| formula | space group | system | theory | remark | result | measured |
|---|---|---|---|---|---|---|
| Ba1 Bi2 Li4 | R-3m | - | PET-OMat-S (machine-learned potential) | - | volume 26.4 A^3/atom | - |
| Bi1 Sb3 Sn2 Te8 | Cm | neutral antimony-site vacancy (VSb) (site 2 of 3), vs. pure elements, 42 atoms/cell | rVV10 | doubtful | ΔEf 1.34 eV | - |
| Cu4 Hf1 Zn1 | F-43m | - | r²SCAN+SOC | - | electronic DOS in a window of about ±0.4 eV centered on the Fermi energy 0.264 states/eV per atom | - |
| HInO2 | P213 | - | optB86b-vdW | - | calculated largest Eg near the Fermi energy 1.780 eV; calculated energy gap between occupied and unoccupied states 1.780 eV | HInO2 (Pmn21): optical gap 3.7 eV (at an unstated temperature, by diffuse reflectance, on a powder) |
| LaRu2SiAs | I4mm | (100) surface, 6.3 Å film | r2SCAN meta-GGA | - | surface energy σ 1.90 J m-2 | - |
| K2CuNiF6 | I4/mmm | Pb substituting for Cu, 1 in 4 | DFT (PBEsol) | doubtful | substitution energy E_sub -0.68 eV | - |
| Pt3 Se8 Ti1 | P2/m | - | r²SCAN-L | - | electronic DOS in a window of about ±0.4 eV centered on the Fermi energy 0.285 states/eV per atom | - |
| Bi2 S5 Te1 Y8 | Immm | - | WC | doubtful: it includes the strain energy of another functional's geometry | enthalpy of formation -1.67 eV/atom | - |
| Al7 Co3 Ni4 | Pm | neutral aluminum-site vacancy (VAl) (site 1 of 7), vs. pure elements, 28 atoms/cell | DFT (PBEsol) | - | ΔEf 3.01 eV | - |
| Cd1 F6 Mg1 Rb2 | Fm-3m | - | HSE06 hybrid DFT | - | calculated largest Eg near the Fermi energy 7.378 eV; calculated energy gap between occupied and unoccupied states 7.378 eV | - |
| As2 Zr3 | - | (001) thin film, t ≈ 10 Å, outermost Zr atoms replaced with Ti | DFT (PBEsol) | - | calculated Eg 0.00 eV | - |
| Ag4 Zn3 | P6/mmm | substitutional gold on the silver site (AuAg) (14-fold site), doped with 25% gold | r²SCAN+SOC | doubtful: the cells may differ in a second way, such as a distortion that only some of them made, so their differences needn't come from the stated change | electronic DOS in a window of about ±0.4 eV centered on the Fermi energy 0.300 states/eV per atom | - |
| As1 Cu4 Ge3 La2 | P4mm | substitutional zinc on the germanium site (ZnGe) (site 1 of 3), 1 in every 9 substituted | DFT-LDA | - | electronic DOS in a window of about ±0.4 eV centered on the Fermi energy 0.290 states/eV per atom | - |
| Mo1 N1 Ta1 | P4/nmm | substitutional scandium on the tantalum site (ScTa), 1 in every 8 substituted | DFT (PBEsol) | - | substitution energy E_sub -1.60 eV | - |
| B2 Si1 Ta5 | Fmmm | substitutional indium on the silicon site (InSi), 1 in every 4 substituted | DFT (PBEsol) | - | substitution energy E_sub 3.44 eV | - |
| Ag5 Al7 | Pm | - | HSE06 hybrid DFT | - | electronic DOS in a window of about ±0.4 eV centered on the Fermi energy 0.247 states/eV per atom | - |